Q: What does r2SCAN meta-GGA give for BaMn3Co8Si3P2 (P4/mmm, no. 123)?
A: The bulk modulus K is 132 GPa.

Q: What does r2SCAN meta-GGA give for K4Nb4B7AsO24 (P1, no. 1)?
A: The self-trapping energy E_ST of a hole is 1.09 eV and the position of the hole polaron level relative to the valence band edge is 2.30 eV.

Q: What does r2SCAN meta-GGA give for CsGdCo4Si4 (P4/mmm, no. 123)?
A: The ρ is 5.80 g/cm³, the cohesion energy is 4.60 eV atom⁻¹ and the total density of states (TDOS) at E_F is 0.39 per eV per atom.

Task: estimate the r²SCAN+rVV10 result for La6Sn6V5S22 (P-1, no. 2).
Answer: ρ 4.87 g/cm³, energy relative to the most stable decomposition products 7 meV per atom, cohesion energy 5.08 eV atom⁻¹ and total density of states (TDOS) at E_F 0.13 per eV per atom

Task: estimate the r2SCAN meta-GGA result for CuSbF6 (copper(I) hexafluoroantimonate) (R-3, no. 148).
Answer: cell volume per atom 14.8 A^3/atom

Task: estimate the HSEsol result for Tl2Mg12Zn12Te13Se13 (R3, no. 146).
Answer: cell volume per atom 27.7 A^3/atom

Task: estimate the r2SCAN meta-GGA result for Sc8HfB12N2F (R3m, no. 160).
Answer: formation energy -1.28 eV atom⁻¹

Q: What does r²SCAN+rVV10 give for Cd14GeTe16 (I-42m, no. 121)?
A: The cell volume per atom is 34.5 A^3/atom.

Q: What does r²SCAN+rVV10 give for AgCuGaBS4 (I-4)?
A: The bulk modulus K is 95 GPa.

Q: What does HSE06 hybrid DFT give for Hg3ZnTe4 (I-42m, no. 121)?
A: The calculated direct band gap is 0.47 eV and the calculated band-gap energy (incl. SOC) is 0.16 eV.

Task: estimate the r²SCAN+rVV10 result for Mg4TeSe3 (P-3m1, no. 164).
Answer: bulk modulus K 63 GPa

Q: What does r2SCAN meta-GGA give for CsFe14Co12Ga4 (P4/mmm) (remark: the magnetic order is undecided)?
A: The total magnetic moment per atom is 2.06 μ_B/atom.

Task: estimate the r2SCAN meta-GGA result for Pd3PtSb4 (P63/mmc).
Answer: bulk modulus K 120 GPa

Task: estimate the r²SCAN+rVV10 result for Pb2SnGeTe4 (Pm, no. 6).
Answer: formation energy -0.28 eV atom⁻¹

In the lab, HgAl2S4 (I-4) shows a volume of 22.07 Å³/atom (diffraction).
Q: What does r²SCAN+rVV10 give for HgAl2S4 (Fd-3m, no. 227)?
A: The cell volume per atom is 19.4 A^3/atom.

Task: estimate the r2SCAN meta-GGA result for FeSi22O44(AsO4) (P1, no. 1).
Answer: G-modulus 40 GPa and elastic modulus (E) 89 GPa

Q: What does r²SCAN+U give for the (1 2 1) InCrO3 surface (Pnma, no. 62)?
A: The surface energy γ is 1.54 J/m^2.

Task: estimate the HSE06 hybrid DFT result for LiMgNiSb (F-43m, no. 216).
Answer: formation energy -0.45 eV atom⁻¹

Task: estimate the r²SCAN+rVV10 result for Hg3AsSCl (P3m1).
Answer: ρ 7.10 g/cm³, energy relative to the most stable decomposition products 81 meV per atom and cohesion energy 1.87 eV atom⁻¹

Task: estimate the r2SCAN meta-GGA result for FeAl3Sb4 (P-4m2).
Answer: cell volume per atom 28.9 A^3/atom

Task: estimate the r2SCAN meta-GGA result for the (103) surface of TiV2Mn2 (I4/mmm).
Answer: E_vac − E_F 4.15 eV

Task: estimate the r²SCAN+rVV10 result for the (1 0 -1) SbTe5 surface (P2/m, no. 10) (remark: perhaps lowered by a distortion).
Answer: surface energy γ 0.43 J/m^2

Q: What does r2SCAN meta-GGA give for Ni3O4 (Cmmm, no. 65)?
A: The total magnetic moment per atom is 0.00 μ_B/atom.

Q: What does HSE06 hybrid DFT give for Ba3Fe2TiO9 (P6_3mc, no. 186)?
A: The formation energy is -2.44 eV atom⁻¹.